With r²SCAN, we obtain for tetragonal zircon BiVO4 a lattice constant a of 7.303 Å, a lattice constant c of 6.442 Å, a density of 6.262 g/cm³, a mean distance to the nearest neighbour of 1.825 Å, a shortest distance from Bi to its first shell of neighbours of 2.387 Å and a longest distance from Bi to its first shell of neighbours of 2.508 Å. Measurements on it find a = 7.307, c = 6.466 Å and a density of 6.25 g/cm³ (dreyerite, X-ray). With r²SCAN, we obtain for Ru3RhSn8 (space group #89) a formation energy of -0.17 eV/atom. Calculations on PdNb2S4Se2 (space group #12) (-1% [010] uniaxial strain) with r2SCAN+D3(BJ) yield a density of states within about 0.2 eV of the Fermi level of 0.155 states/eV per atom, an energy relative to the unstrained cell of 0.972 meV/atom and a uniaxial stress, positive in tension of -1.642 GPa. Calculations on Ti3Mo2Zn (space group #65) with SG4 yield a density of states within about 0.2 eV of the Fermi level of 0.921 states/eV per atom. With GGA-PBEsol, we obtain for InAl3PSb3 (space group #25) a longitudinal speed of sound in a polycrystal of 4.646 km/s, a transverse speed of sound in a polycrystal of 2.550 km/s and an elastic Debye temperature of 279.0 K. With r2SCAN+rVV10, we obtain for ordered Sn0.3Si0.7 (space group #119) ((001) plane strained biaxially by -0.5%) a calculated band gap of 0.00 eV. With r2SCAN+rVV10, we obtain for CsAuO2 (space group #12) (remark: doubtful: it relaxed to a cell whose proportions differ from the given one's by over 8%) a mean electron effective mass of 1.28 m_e. With GW (G₀W₀@r2SCAN), we obtain for Na2TlPO4 (space group Imm2) a calculated smallest direct gap of 5.479 eV.